Calculated properties

According to r²SCAN, Ag4 O6 Os1 V1 (space group C2) has a magnetization M of 0.35 Bohr magnetons per atom. According to HSEsol, Mn1 O3 V1 (space group R-3) (at 6 GPa) has a magnetization M of 0.80 Bohr magnetons per atom. At the PBE+U level, Co1 Cs1 F6 Sc1 (space group Imma) shows a magnetization M of 0.00 Bohr magnetons per atom. At the r²SCAN level, Co9 Mo1 (space group P-6m2) shows a magnetization M of 1.56 Bohr magnetons per atom. At the r²SCAN level, F12 Ni3 Rb4 Sr1 (space group R-3m) shows a magnetization M of 0.30 Bohr magnetons per atom. At the r²SCAN level, Ca1 Ni1 O7 P2 (space group P-1) shows a magnetization M of 0.18 Bohr magnetons per atom. At the r²SCAN level, Heusler Ni2MnGe (space group Fm-3m) shows a magnetization M of 1.08 Bohr magnetons per atom. According to r²SCAN, Fe3 Mn1 Ni1 Pt1 (space group P4mm) (-2.25% biaxial strain in the (001) plane) has a magnetization M of 2.05 Bohr magnetons per atom. According to GGA-PBEsol, Al2 Co1 Ni1 (space group P4/mmm) (+3% biaxial strain in the (001) plane, other dimensions held) has a magnetization M of 0.13 Bohr magnetons per atom. According to PBE0, spinel ZnCr2S4 (space group Fd-3m) (-1% uniaxial strain along [001]) has a magnetization M of 0.86 Bohr magnetons per atom. When unstrained ZnCr2S4 (Fd-3m) is measured, the saturation moment per atom is 0.8571 μB (single crystal, in a saturating field, 1.5 K, pulsed-field magnetisation). According to PBEsol+U, Cd2MnTe3 (space group Cm) (+3% uniaxial strain along [010]) has a magnetization M of 0.00 Bohr magnetons per atom. At the GGA-PBE level, Co4 Fe2 Mn1 Ni5 (space group Pmm2) (+0.8% biaxial strain in the (001) plane) shows a magnetization M of 1.49 Bohr magnetons per atom. At the PBE+U level, VReO3F2 (space group Cmcm) shows a magnetization M of 0.29 Bohr magnetons per atom. According to PBE+U, CaPbCrNbO6 (space group F-43m) (on the lattice of SrPbCrNbO6) has a magnetization M of 0.30 Bohr magnetons per atom. According to GGA-PBE, Ge1 Mn1 Pt1 (space group P63/mmc) (spins alternating (10-10) planes) has a magnetization M of 0.00 Bohr magnetons per atom. When Ge1 Mn1 Pt1 (P-62c) is measured, the saturation moment per atom is 1.1 μB (powder, 1.8 K, SQUID magnetometry). According to GGA-PBE, Co1 Mn1 Ni1 Pd1 (space group Pmmm) (-3% biaxial strain in the (100) plane) has a magnetization M of 1.53 Bohr magnetons per atom. At the r²SCAN level, L10 FePt (space group P4/mmm) (at 5 GPa) shows a magnetization M of 1.75 Bohr magnetons per atom. When FePt (P4/mmm) at ambient pressure is measured, the net moment is 1.7 μB/atom. At the GGA-PBEsol level, rutile vanadium(IV) oxide (space group P42/mnm) (+3% uniaxial strain along [100], other dimensions held) shows a magnetization M of 0.33 Bohr magnetons per atom. According to r²SCAN, inverse spinel Co2SnO4 (space group Imma) has a magnetization M of 0.00 Bohr magnetons per atom. At the DFT-LDA level, Co3 Cu3 Sn2 (space group R3m) (on the lattice of Co3Au3Sn2) shows a magnetization M of 0.46 Bohr magnetons per atom. At the DFT-LDA level, CoAu2Ag (space group Pmm2) (+0.5% biaxial strain in the (001) plane) shows a magnetization M of 0.44 Bohr magnetons per atom. According to WC, full-Heusler Co2FeAl (+1.5% uniaxial strain along [001]) has a magnetization M of 1.24 Bohr magnetons per atom. Experimentally, unstrained Co2FeAl (Heusler, Fm-3m) has a saturation moment per atom of 1.24 μB. According to GGA-PBEsol, Co2PdPtCu4 (space group P4mm) (at 10 GPa) has a magnetization M of 0.47 Bohr magnetons per atom. At the GGA-PBE level, Co3 Fe4 Ni1 (space group Cmmm) (-1.5% uniaxial strain along [010]) shows a magnetization M of 2.11 Bohr magnetons per atom.